crystal, space group, system, theory, volume [Å3/atom], expt.
MgCd4Se2Te3, R3m, P = 6 GPa, DFT (r2SCAN), 29.0, -
K3Li3P2, R-3m, -, MACE-MPA-0 (machine-learned potential), 26.8, -
KCu3S2, P-3m1, -, PET-OMAD-S (machine-learned potential), 22.7, KCu3S2 (C2/m): volume 18.23 Å³/atom (diffraction)
Y2AuO2, I4/mmm, -, MS0, 17.8, -
Cu3Au2Sn, C2/m, ε_biax = -1% in the (010) plane, DFT (r2SCAN), 15.5, -
Al2MoVN4, P3m1, -, MACE-MPA-0 (machine-learned potential), 9.2, -
high-pressure clinoenstatite (magnesium metasilicate), C2/c, -, optPBE-vdW, 10.4, MgSiO3 (Pbca): volume 10.43 Å³/atom (diffraction)
Pb8S3SeTe4, R-3m, -, DFT (r2SCAN), 30.9, -
Mg2NbZn3, P4/mmm, -, hybrid DFT (HSE06), 17.0, -
Mg2SeTe, I-42d, +2.4% biaxial strain in the (001) plane, vdW-DF-cx, 30.7, -
LaAl2Si2, P-3m1, -, DFT (r2SCAN), 21.8, -
TiFeNiAl, F-43m, ε_biax = +1.5% in the (001) plane, DFT (r2SCAN), 12.6, -